Calculated properties

MgGa2O4 (magnesium gallium oxide) (space group Pnma)
functional: SevenNet-0 (machine-learned potential)
remark: without LO-TO splitting
maximum zone-center phonon frequency (no LO-TO splitting): 696 cm-1
measured: MgGa2O4 (alloy, Fd-3m): highest zone-centre phonon 744 cm⁻¹ (Raman)

Ba3Au2Zn2P4 (barium gold zinc phosphide) (space group P-3m1)
functional: MACE-MPA-0 (machine-learned potential)
remark: without LO-TO splitting
maximum zone-center phonon frequency (no LO-TO splitting): 269 cm-1

CrC (space group Fm-3m), -3% biaxial strain in the (001) plane
functional: r2SCAN meta-GGA
remark: doubtful; without LO-TO splitting
maximum zone-center phonon frequency (no LO-TO splitting): 569 cm-1

CrHf2Pd intermetallic (space group Fm-3m)
functional: DFT (PBEsol)
remark: without LO-TO splitting
maximum zone-center phonon frequency (no LO-TO splitting): 200 cm-1

KCd2Hg2As3 (potassium cadmium mercury arsenide) (space group R-3m)
functional: MACE-MPA-0 (machine-learned potential)
remark: without LO-TO splitting
maximum zone-center phonon frequency (no LO-TO splitting): 152 cm-1

SrCuGa intermetallic (space group P63/mmc)
functional: r2SCAN meta-GGA
remark: without LO-TO splitting
maximum zone-center phonon frequency (no LO-TO splitting): 176 cm-1

Nb2VW intermetallic (space group P4/mmm)
functional: MACE-MPA-0 (machine-learned potential)
remark: without LO-TO splitting
maximum zone-center phonon frequency (no LO-TO splitting): 231 cm-1

PdBiSn intermetallic (space group R3m)
functional: PET-OMat-S (machine-learned potential)
remark: without LO-TO splitting
maximum zone-center phonon frequency (no LO-TO splitting): 133 cm-1

W4Nb2C3N3 (space group P3m1)
functional: HSE06 hybrid DFT
remark: without LO-TO splitting
maximum zone-center phonon frequency (no LO-TO splitting): 758 cm-1

Cs2KVCl6 (cesium potassium vanadium chloride) (space group Fm-3m)
functional: MACE-MPA-0 (machine-learned potential)
remark: without LO-TO splitting
maximum zone-center phonon frequency (no LO-TO splitting): 278 cm-1

MgSn3 intermetallic (space group Pm-3m), in the LaSn3 lattice
functional: DFT (PBEsol)
remark: without LO-TO splitting
maximum zone-center phonon frequency (no LO-TO splitting): 128 cm-1

α-Ti3Au (space group Pm-3m)
functional: vdW-DF-cx
remark: without LO-TO splitting
maximum zone-center phonon frequency (no LO-TO splitting): 267 cm-1

B4P2BiSb (space group P3m1)
functional: PET-OMAD-S (machine-learned potential)
remark: without LO-TO splitting
maximum zone-center phonon frequency (no LO-TO splitting): 761 cm-1

SnPt2Se6 (tin platinum selenide) (space group C2/m)
functional: PET-MAD-S 1.6+D3(BJ) (machine-learned potential)
remark: without LO-TO splitting
maximum zone-center phonon frequency (no LO-TO splitting): 220 cm-1

WPt5 intermetallic (space group P4/mmm)
functional: DFT (PBEsol)
remark: without LO-TO splitting
maximum zone-center phonon frequency (no LO-TO splitting): 192 cm-1

BiLa4SbSe2 (space group P2/m)
functional: r2SCAN meta-GGA
remark: without LO-TO splitting
maximum zone-center phonon frequency (no LO-TO splitting): 153 cm-1